DFT results

PBE predicts that Al4AsP3 (P-43m, #215) (+1.5% biaxial strain in the (111) plane) (remark: without LO-TO splitting) has a top zone-centre optical mode of 409 cm^-1.
PBEsol gives BaPbTi2O6 (P4mm) (remark: without LO-TO splitting) a top zone-centre optical mode of 748 cm^-1.
GFN1-xTB (tight binding) predicts that NbSi3C4 (P3m1, #156) (remark: without LO-TO splitting) has a top zone-centre optical mode of 814 cm^-1.
PBEsol gives Y2ScAlN4 (P2/m, #10) (remark: without LO-TO splitting) a top zone-centre optical mode of 637 cm^-1.
PET-MAD-S 1.6 (machine-learned potential) gives SrCd2As2 (P-3m1, #164) (remark: without LO-TO splitting) a top zone-centre optical mode of 160 cm^-1.
PET-MAD-S 1.6 (machine-learned potential) predicts that CsCl-type RuSi (-3% uniaxial strain along [001]) (remark: without LO-TO splitting) has a top zone-centre optical mode of 262 cm^-1.
PBEsol predicts that NaAgCl2 (R3m, #160) (remark: without LO-TO splitting) has a top zone-centre optical mode of 221 cm^-1.
EAM (force field) predicts that Pd2Co3 (I4/mmm) (remark: without LO-TO splitting) has a top zone-centre optical mode of 285 cm^-1.
PET-OMat-S (machine-learned potential) gives ZrRuSiN (R3m) (remark: doubtful: it relaxed to a cell whose proportions differ from the given one's by over 8%; without LO-TO splitting) a top zone-centre optical mode of 507 cm^-1.
SevenNet-0+D3(BJ) (machine-learned potential) predicts that Ga3AlAs4 (P3m1, #156) (remark: without LO-TO splitting) has a top zone-centre optical mode of 311 cm^-1.
PBE predicts that SnSi3Ge4 (P-4m2, #115) (-0.8% uniaxial strain along [001]) (remark: without LO-TO splitting) has a top zone-centre optical mode of 381 cm^-1.
r2SCAN+D4 predicts that cubic CdF2 (-3.6% biaxial strain in the (001) plane) (remark: without LO-TO splitting) has a top zone-centre optical mode of 366 cm^-1. As measured, unstrained CdF2 (Fm-3m) has a highest zone-centre phonon of 315 cm⁻¹ (300 K, Raman scattering).
r²SCAN predicts that BaIn2P2 (P63/mmc, #194) (remark: without LO-TO splitting) has a top zone-centre optical mode of 270 cm^-1.
GFN1-xTB (tight binding) predicts that WZ InAs (+0.5% biaxial strain in the (11-20) plane) (remark: without LO-TO splitting) has a top zone-centre optical mode of 230 cm^-1. Experimentally, InAs (P63mc) has a highest zone-centre phonon of 217.2 cm⁻¹ (nanostructure, 78 K, Raman scattering).
GFN1-xTB (tight binding) gives GeSi4C5 (I-4, #82) (remark: without LO-TO splitting) a top zone-centre optical mode of 738 cm^-1.
LDA predicts that LuInN2 (P3m1) (remark: without LO-TO splitting) has a top zone-centre optical mode of 555 cm^-1.
MACE-MPA-0 (machine-learned potential) predicts that TiSiO4 (Pmn21, #31) (remark: without LO-TO splitting) has a top zone-centre optical mode of 864 cm^-1.
SevenNet-l3i5 (machine-learned potential) gives SrMg (Pm-3m, #221) (on the lattice of SrHg) (remark: without LO-TO splitting) a top zone-centre optical mode of 162 cm^-1.
PBEsol gives rutile (TiO2) (remark: without LO-TO splitting) a top zone-centre optical mode of 794 cm^-1. As measured, it has a highest zone-centre phonon of 826 cm⁻¹ (rutile, single crystal, B2g mode).
SevenNet-0 (machine-learned potential) gives ScAlO3 (R3c, #161) (+1.5% biaxial strain in the (0001) plane) (remark: without LO-TO splitting) a top zone-centre optical mode of 675 cm^-1.
PBE gives AlBN2 (P3m1, #156) (+2.4% uniaxial strain along [0001], other dimensions held) (remark: without LO-TO splitting) a top zone-centre optical mode of 961 cm^-1.
PET-MAD-S 1.6 (machine-learned potential) predicts that Al3B3N5Sb (Cm, #8) (remark: without LO-TO splitting) has a top zone-centre optical mode of 1236 cm^-1.
PET-OMAD-S (machine-learned potential) predicts that CdSiN2 (R3m, #160) (on the lattice of ZnSiN2) (remark: without LO-TO splitting) has a top zone-centre optical mode of 1205 cm^-1.
MACE-MPA-0 (machine-learned potential) predicts that RhCd2 (P4/mmm, #123) (+0.8% biaxial strain in the (001) plane) (remark: without LO-TO splitting) has a top zone-centre optical mode of 188 cm^-1.